First-principles data

[EAM (force field)] alpha-magnesium metal: volume = 22.8 Å³/atom; vs experimental value: volume 23.24 Å³/atom (diffraction)
[r²SCAN] Ga3AsSb2 (Imm2): volume = 26.7 Å³/atom
[SevenNet-0+D3(BJ) (machine-learned potential)] Bi3SbTe6 (Pm): volume = 33.0 Å³/atom
[PBEsol] Sr2PbO4-type cadmium orthostannate: volume = 12.7 Å³/atom; vs experimental value: volume 12.51 Å³/atom (diffraction)
[PBE] CuIr (P4/mmm): volume = 13.5 Å³/atom
[LDA] CuSnO2 (P4mm) (remark: doubtful: it relaxed to a cell whose proportions differ from the given one's by over 8%): volume = 13.5 Å³/atom
[PBEsol] AgAuHg2Te2I2 (Pmc21): volume = 32.6 Å³/atom
[PBE] AlB2P3 (Cmc21): volume = 14.4 Å³/atom
[LDA] Ge2Sc2Se5 (P-3m1): volume = 22.0 Å³/atom
[PET-MAD-S 1.6+D3(BJ) (machine-learned potential)] BiSbSeTe2 (R3m): volume = 31.7 Å³/atom
[r²SCAN] NaCl-type barium monoxide: volume = 21.3 Å³/atom
[PBE] delafossite CuInO2 (R-3m): volume = 14.2 Å³/atom; vs experimental value: volume 13.60 Å³/atom (diffraction)
[rigid-ion Morse (force field)] ilmenite-type magnesium metagermanate: volume = 9.9 Å³/atom; vs experimental value: volume 9.67 Å³/atom (diffraction)
[r2SCAN+D3(BJ)] BiSb3Se3Te3 (Cm): volume = 30.4 Å³/atom
[PET-OMAD-S (machine-learned potential)] In3GaPAs3 (Pmm2): volume = 26.1 Å³/atom
[PET-MAD-S 1.6 (machine-learned potential)] ordered InSb0.5As0.5 (I-42d): volume = 25.0 Å³/atom